We ran DFT-r2SCAN on Ga2Sn2S5 (space group Pna21, no. 33) and found that its volume is 24.2 Å³ per atom. In the lab, it shows a volume of 23.33 Å³/atom (diffraction).

We ran r2SCAN+rVV10 on NbTe4 (space group P4/mcc) and found that its volume is 29.4 Å³ per atom. When it is measured, the volume is 27.67 Å³/atom (diffraction).

When CoAsO4 (space group I41md, no. 109) is calculated with r2SCAN+U, the volume is 8.9 Å³ per atom.

We ran r2SCAN+U+rVV10 on Mn2O3(SeO4) (space group P-3, no. 147) and found that its volume is 12.1 Å³ per atom.